| crystal | space group | system | theory | remark | theoretical E$_{gap}$ [eV] | measured |
|---|---|---|---|---|---|---|
| H2CoO2 | Cm | - | LDA | - | 0.00 | - |
| alpha-silicon nitride | - | under biaxial strain of -0.5% in the (11$\bar{2}$0) plane | r2SCAN | - | 5.25 | unstrained Si3N4 (P31c): optical gap = 5.6 eV (powder, diffuse reflectance edge) |
| NaCdSb | Pnma | +1.6% biaxial strain in the (001) plane, other dimensions held | PBEsol | - | 0.00 | - |
| KSbO$_3$ (potassium metaantimonate) | Pnma | under biaxial strain of +2.4% in the (100) plane, other dimensions fixed | PBEsol | doubtful: the gap is so narrow that the bands may be crossed or inverted | 0.06 | - |
| ZnMg$_4$O$_5$ | I4/m | under biaxial strain of +1% in the (001) plane | PBEsol | - | 3.12 | - |
| AlGaCu$_2$O$_4$ | P$\bar{3}$m1 | under biaxial strain of +2% in the (0001) plane | WC | - | 1.09 | unstrained CuAl0.5Ga0.5O2 (alloy, R-3m): band gap = 2.84 eV (optical absorption) |
| La2Ag4CaCd | P4/mmm | - | PBE | - | 0.00 | - |
| W$_2$Se$_3$Te | - | 2D sheet, biaxially strained in plane by -1% | HSE06 | - | 1.97 | - |
| InP (indium(III) phosphide) | - | under biaxial strain of -2% in the (001) plane | rev-vdW-DF2 | - | 0.43 | unstrained InP (F-43m): band gap = 1.35 eV (300 K) |
| Re$_2$Mo$_2$SSe$_7$ | P3m1 | P = 2 GPa | r2SCAN+rVV10 | - | 0.00 | - |
| GaBNAs | P-6m2 | at 1 GPa | HSE06+D3(BJ) | - | 0.25 | - |
| ZnSO$_4$ (anhydrous zinc sulfate) | Pnma | - | HSE03 | - | 5.56 | - |
| TaNbN2 | Pm | - | HSE06 | - | 0.00 | - |
| TaHfN$_2$ | P4/mmm | - | PBEsol | - | 0.00 | - |
| Zr$_3$HfO$_8$ | I$\bar{4}$2m | under biaxial strain of +1.5% in the (110) plane | PBE0 | - | 6.56 | - |
| CdAs$_2$O$_6$ (cadmium metaarsenate) | P$\bar{3}$1m | under biaxial strain of +1.5% in the (0001) plane, other dimensions fixed | HSE06@PBE | - | 3.63 | - |